Q: What does r2SCAN+SOC give for Ru5Ge (P2/m, monoclinic)?
A: The formation energy is 0.09 eV per atom.

Q: What does LAK give for Cu3AsS4 (P-43m) (+1% uniaxial strain along [110])?
A: The mean density of states in a window of roughly ±0.2 eV centred on E_F is 0.264 states/eV per atom.

Task: estimate the HSE06 result for Ca3Nb2O8 (C2/m).
Answer: average distance from Nb to its 4 nearest neighbors 1.840 Å

Task: estimate the r2SCAN result for AlIn3N2PAs (P1, triclinic) (ε_[001] = -1%, uniaxial) (remark: without LO-TO splitting).
Answer: highest phonon wavenumber at q = 0 (without LO–TO splitting) 657 cm-1

Q: What does r2SCAN give for chalcopyrite MgSnP2?
A: The theoretical bandgap is 1.77 eV.

Task: estimate the PET-OMAD-S+D3(BJ) (machine-learned potential) result for ZnSb2Se (R3m).
Answer: G_Hill 20.08 GPa, polycrystalline Young's modulus (Hill) 52.45 GPa, elastic tensor component C11 80.85 GPa, elastic tensor component C12 32.47 GPa, elastic tensor component C13 27.13 GPa and elastic tensor component C33 72.08 GPa

Task: estimate the HISS+SOC result for Hf4AgZnN2 (P-6m2, hexagonal) (remark: doubtful: the k-mesh, or the interpolation on it, may be too coarse).
Answer: mean density of states in a window of roughly ±0.2 eV centred on E_F 0.281 states/eV per atom

Q: What does r2SCAN+D3(BJ) give for TlGaSSe (P6_3mc, hexagonal) (+3.6% biaxial (0001) strain at constant perpendicular cell length) (remark: without LO-TO splitting)?
A: The highest phonon wavenumber at q = 0 (without LO–TO splitting) is 263 cm-1.

Q: What does r2SCAN give for RbZn2BO3Cl2 (R32) (at 3 GPa)?
A: The lattice parameter a is 4.958 Å, the unit-cell parameter c is 24.95 Å, the crystallographic density D_x is 3.246 g/cm^3, the ⟨d_NN⟩ is 1.878 Å, the distance from oxygen to the closest atom in its first coordination shell is 1.369 Å and the longest center-to-vertex distance in the O coordination polyhedron is 1.369 Å.
In experiments on RbZn2BO3Cl2 (R32) at ambient pressure, a = 4.961, c = 27.221 Å (single crystal, 293 K, single-crystal X-ray diffraction).

Q: What does r2SCAN give for NbAl (P-6m2, hexagonal)?
A: The elastic Debye temperature θ_D is 428.8 K.

Q: What does r2SCAN+D3(BJ)-ATM give for Cs2Rb2NaAg3S4 (Fmm2, orthorhombic)?
A: The theoretical lowest direct bandgap is 1.612 eV.

Task: estimate the MACE-MPA-0 (machine-learned potential) result for Ag2LaCu (F-43m, cubic) (remark: doubtful: the cell is unstable against strain in DFT).
Answer: elastic tensor component C11 59.59 GPa, elastic tensor component C12 55.81 GPa and elastic tensor component C44 -20.40 GPa

Task: estimate the vdW-DF result for IrPdO4 (Cmmm, orthorhombic) (remark: doubtful).
Answer: cell volume per atom 11.6 Å³/atom

Q: What does sX-LDA give for SnGeSi4 (P3m1, trigonal)?
A: The mean density of states in a window of roughly ±0.4 eV centred on E_F is 0.071 states/eV per atom.

Task: estimate the WC result for Ta3Rh5 (Cmmm) (+0.8% biaxial strain in the (001) plane).
Answer: theoretical bandgap 0.00 eV

Task: estimate the HSE12s result for BaAg3Si (R3m) (remark: without LO-TO splitting).
Answer: highest phonon wavenumber at q = 0 (without LO–TO splitting) 275 cm-1